Formula; Space group; System; Theory; Remark; Result; experimental value
NbMo3C2N2; Pmm2, orthorhombic; -; DFT (PBE); -; density of states within about 0.2 eV of the Fermi level 0.217 states/eV per atom; -
Hf4CN3; Cmmm; +3% biaxial strain in the (100) plane; DFT (PBEsol); -; "density of states within about 0.2 eV of the Fermi level 0.267 states/eV per atom; energy relative to the unstrained cell 34.74 meV/atom; mean in-plane stress, positive in tension 15.49 GPa"; -
WMoN2; Pmm2; -1.5% uniaxial strain along [100]; vdW-DF-cx; -; "density of states within about 0.2 eV of the Fermi level 0.517 states/eV per atom; mean Fermi velocity 5.568 10⁵ m/s; energy relative to the unstrained cell 4.141 meV/atom; uniaxial stress, positive in tension -8.941 GPa"; -
δ-AuSn; -; -; DFT-LDA; -; "density of states within about 0.2 eV of the Fermi level 0.329 states/eV per atom; mean Fermi velocity 11.38 10⁵ m/s"; -
YNbSe4; P-6m2, hexagonal; -; PBE+D3(BJ); -; "density of states within about 0.2 eV of the Fermi level 1.142 states/eV per atom; elastic constant C11 55.47 GPa; elastic constant C12 68.60 GPa; elastic constant C13 22.36 GPa; elastic constant C33 41.82 GPa; elastic constant C44 1.96 GPa"; -
NiSi; Fm-3m, cubic; -; RPBE; -; "density of states within about 0.2 eV of the Fermi level 0.618 states/eV per atom; mean Fermi velocity 7.694 10⁵ m/s; energy relative to the P213 structure 455.0 meV/atom"; -
VCo2Si; Fm-3m, cubic; -; WC; -; "density of states within about 0.2 eV of the Fermi level 1.143 states/eV per atom; mean Fermi velocity 1.815 10⁵ m/s; spin polarisation near the Fermi level 20.07 %; largest spin moment on one atom 0.997 μB"; -
MnCoFe3Ni3; P-4m2; on the lattice of MnCoPt3Ni3; DFT (PBEsol); doubtful; "density of states within about 0.2 eV of the Fermi level 0.768 states/eV per atom; spin polarisation near the Fermi level -41.95 %; largest spin moment on one atom 3.355 μB"; -
TiPt; Pm-3m, cubic; fixed TiFe cell; PW91; -; density of states within about 0.2 eV of the Fermi level 1.227 states/eV per atom; -
CuO; P4_2/mmc, tetragonal; (001) biaxial strain, ε∥ = -4.5%, ε⊥ = 0; optB86b-vdW; -; "density of states within about 0.2 eV of the Fermi level 0.576 states/eV per atom; mean Fermi velocity 2.880 10⁵ m/s"; -
1T-NbTe2; P-3m1, trigonal; -; r2SCAN+rVV10; -; "density of states within about 0.2 eV of the Fermi level 0.638 states/eV per atom; mean Fermi velocity 4.494 10⁵ m/s"; -
Fe2ZrSi2; I4/mmm, tetragonal; -; DFT (PBEsol); -; density of states within about 0.2 eV of the Fermi level 0.811 states/eV per atom; -
Nb4AsP3; C2, monoclinic; [001]–[010] shear strain: +1.5%; r2SCAN meta-GGA; doubtful; density of states within about 0.2 eV of the Fermi level 0.104 states/eV per atom; -
PdNi2Sn; Fm-3m, cubic; -; DFT (PBE); -; "density of states within about 0.2 eV of the Fermi level 0.623 states/eV per atom; mean Fermi velocity 5.443 10⁵ m/s"; -
AgMo3; Pm-3m, cubic; -; r2SCAN+rVV10; -; "density of states within about 0.2 eV of the Fermi level 0.550 states/eV per atom; mean Fermi velocity 6.819 10⁵ m/s"; -
Ag2InSbO5; P4mm; -; DFT (PBEsol); -; density of states within about 0.2 eV of the Fermi level 0.524 states/eV per atom; -
CsCl-type RuSi; Pm-3m, cubic; -; DFT (PBE); -; density of states within about 0.2 eV of the Fermi level 0.118 states/eV per atom; -
fluorite-type CoSi2; Fm-3m, cubic; biaxially strained by +1% in the (001) plane; DFT (PBEsol); -; "density of states within about 0.2 eV of the Fermi level 0.345 states/eV per atom; mean Fermi velocity 7.433 10⁵ m/s; energy relative to the unstrained cell 1.811 meV/atom; mean in-plane stress, positive in tension 2.276 GPa"; -
LiMnAs; P4/nmm, tetragonal; -; r2SCAN meta-GGA; -; "density of states within about 0.2 eV of the Fermi level 0.498 states/eV per atom; spin polarisation near the Fermi level -23.77 %; largest spin moment on one atom 2.403 μB"; LiMnAs (tetragonal, antiferromagnetic, P4/nmm): ordered moment 3.72 μB (for Mn, 1.6 K, neutron powder diffraction)
CoZrP2; P4/nmm, tetragonal; -; DFT (PBE); -; density of states within about 0.2 eV of the Fermi level 0.648 states/eV per atom; -
AuYO2; P4mm, tetragonal; -; rev-vdW-DF2; doubtful; density of states within about 0.2 eV of the Fermi level 0.351 states/eV per atom; -
Ge2SbGaTe5; P3m1, trigonal; -; rev-vdW-DF2; -; density of states within about 0.2 eV of the Fermi level 0.284 states/eV per atom; -
CoNi2Ru; P3m1, trigonal; -; DFT-LDA; -; "density of states within about 0.2 eV of the Fermi level 1.339 states/eV per atom; mean Fermi velocity 2.557 10⁵ m/s; spin polarisation near the Fermi level -33.81 %; largest spin moment on one atom 1.429 μB"; -
MoReS2Se2; -; nanosheet, in-plane εxx = εyy = +1.6%; revPBE; -; density of states within about 0.2 eV of the Fermi level 0.588 states/eV per atom; -